1. eulytite (Bi4Si3O12): B3LYP (remark: of the electrons alone, at long wavelengths) refractive index 1.91, birefringence 0.000; vs lab value: refractive index = 2.05 (at 589 nm)
2. Bi4O3(BO3)2 in P21/c, no. 14: r2SCAN (remark: of the electrons alone, at long wavelengths) refractive index 2.24, birefringence 0.0446
3. ZnWO4 in P2/c, on the r2SCAN+D4 structure: r2SCAN (remark: of the electrons alone, at long wavelengths) refractive index 2.22, birefringence 0.158; vs lab value: refractive index = 2.2
4. chalcopyrite CdSiAs2: HSEsol (remark: of the electrons alone, at long wavelengths) refractive index 3.27, birefringence 0.0168
5. double perovskite Sr2InNbO6 in P21/c, no. 14: r2SCAN+D3 (remark: of the electrons alone, at long wavelengths) refractive index 2.08, birefringence 0.00937
6. Li2SO4·H2O in P21, no. 4: HSE06 (remark: of the electrons alone, at long wavelengths) refractive index 1.46, birefringence 0.0274; vs lab value: refractive index = 1.4838 (single crystal, at 667.8 nm, greatest principal value, 298 K), size of the birefringence = 0.024 (single crystal, at 1064 nm)
7. tetragonal scheelite BiVO4: r2SCAN0 (remark: of the electrons alone, at long wavelengths) refractive index 2.37, birefringence 0.161; vs lab value: BiVO4 (phase not stated): refractive index = 2.45 (single crystal, at 670 nm, mean refractive index)
8. thenardite (Na2SO4): r2SCAN0 (remark: of the electrons alone, at long wavelengths) refractive index 1.45, birefringence 0.0142; vs lab value: refractive index = 1.477 (at 589 nm, 293 K), size of the birefringence = 0.013 (thenardite)
9. alpha-LiFePO4: PBE0 (remark: of the electrons alone, at long wavelengths) refractive index 1.70, birefringence 0.0101; vs lab value: refractive index = 1.696 (triphylite, at 589 nm, least principal value), size of the birefringence = 0.007 (triphylite, at 589 nm)
10. double perovskite Ba2MgWO6: r2SCAN0 (remark: of the electrons alone, at long wavelengths) refractive index 1.96, birefringence 0.000
11. perovskite SmScO3: B3LYP (remark: of the electrons alone, at long wavelengths) refractive index 2.05, birefringence 0.0518; vs lab value: SmScO3 (Pnma): refractive index = 2.07 (film, ellipsometry at 400 nm)
12. rock-salt CaO in Fm-3m: r2SCANh (remark: of the electrons alone, at long wavelengths) refractive index 1.84, birefringence 0.000; vs lab value: refractive index = 1.837 (cubic, 293 K)